Within r2SCAN, WMo3 [P4/mmm] is found to have a mean atomic volume of 16 Å³ per atom. ordered W0.875Mo0.125 [Pm-3, no. 200] was studied in PET-OMAD-S (machine-learned potential), where its mean atomic volume equals 16 Å³ per atom. Within PBEsol, CuAl [P63/mmc, no. 194] is found to have a mean atomic volume of 13 Å³ per atom. In experiments on CuAl (C2/m), the volume is 14.03 Å³/atom (diffraction). Within PBEsol, α-Ti (P = 5 GPa) is found to have a mean atomic volume of 16 Å³ per atom. In the lab, Ti (P63/mmc) at ambient pressure shows a volume of 17.66 Å³/atom (diffraction). zinc-blende BP [F-43m, no. 216] (-1% strain applied along the [111] axis) was studied in GFN1-xTB (tight binding), where its mean atomic volume equals 12 Å³ per atom. Experimentally, unstrained BP (F-43m) has a volume of 11.77 Å³/atom (diffraction). 6H-SiC [P63mc] (+3% uniaxial strain along [0001]) was studied in r2SCAN, where its mean atomic volume equals 11 Å³ per atom. Experiment gives unstrained SiC (6-layer polytype, P63mc) a volume of 10.36 Å³/atom (diffraction). Within PBEsol, Be2MgN2 [P-3m1, no. 164] (+0.5% strain applied along the [0001] axis) is found to have a mean atomic volume of 8 Å³ per atom. In experiments on unstrained Be2MgN2 (P-3m1), the volume is 7.70 Å³/atom (diffraction). Within LDA, wurtzite CdSe [P63mc] (at 4 GPa) is found to have a mean atomic volume of 25 Å³ per atom. When CdSe (P63mc) at ambient pressure is measured, the volume is 28.05 Å³/atom (diffraction). Within PBEsol, Cd2CaP2 [P-3m1, no. 164] is found to have a mean atomic volume of 22 Å³ per atom. In experiments on it, the volume is 22.28 Å³/atom (diffraction). Within PET-OMAD-S+D3(BJ) (machine-learned potential), cubic double perovskite WMgBa2O6 is found to have a mean atomic volume of 13 Å³ per atom. Measurements on it find a volume of 13.35 Å³/atom (diffraction). Within WC, delafossite InAgO2 [R-3m, no. 166] (P = 10 GPa) is found to have a mean atomic volume of 14 Å³ per atom. In the lab, InAgO2 (R-3m) at ambient pressure shows a volume of 14.63 Å³/atom (diffraction). HgTe [F-43m, no. 216] (P = 4 GPa) was studied in r2SCAN, where its mean atomic volume equals 33 Å³ per atom. In the lab, HgTe (F-43m) at ambient pressure shows a volume of 34.01 Å³/atom (diffraction). AgCd [Pm-3m] was studied in PET-OMAD-S (machine-learned potential), where its mean atomic volume equals 18 Å³ per atom. Measurements on it find a volume of 18.46 Å³/atom (diffraction). Within PBEsol, Cu2AgPt [I-4m2, no. 119] is found to have a mean atomic volume of 14 Å³ per atom. Within PET-MAD-S 1.6 (machine-learned potential), zinc-blende MgS is found to have a mean atomic volume of 23 Å³ per atom. As measured, MgS (Fm-3m) has a volume of 17.61 Å³/atom (diffraction). ordered K0.25Na0.75Br [Pm-3m, no. 221] was studied in LDA, where its mean atomic volume equals 27 Å³ per atom. Within MACE-MPA-0 (machine-learned potential), AlSc2N3 [P3m1, no. 156] is found to have a mean atomic volume of 13 Å³ per atom. L12 Ir3Zr was studied in PBEsol, where its mean atomic volume equals 15 Å³ per atom. Experiment gives it a volume of 15.29 Å³/atom (diffraction). Within MACE-MPA-0 (machine-learned potential), ZnSe [P63/mmc, no. 194] is found to have a mean atomic volume of 19 Å³ per atom. Experiment gives ZnSe (F-43m) a volume of 22.76 Å³/atom (diffraction). Within r2SCAN, Ni3Sn-type InTi3 is found to have a mean atomic volume of 18 Å³ per atom. Within Stillinger-Weber (force field), α-GaN is found to have a mean atomic volume of 11 Å³ per atom. When it is measured, the volume is 11.52 Å³/atom (diffraction). niggliite (SnPt) was studied in PBEsol, where its mean atomic volume equals 20 Å³ per atom. Experiment gives it a volume of 19.91 Å³/atom (diffraction). fluorite-type Ga2Au was studied in PET-OMAD-S (machine-learned potential), where its mean atomic volume equals 19 Å³ per atom. In the lab, Ga2Au (Fm-3m) shows a volume of 18.57 Å³/atom (diffraction). WC-type WN was studied in PBEsol, where its mean atomic volume equals 10 Å³ per atom. Experiment gives WN (P-6m2) a volume of 10.23 Å³/atom (diffraction).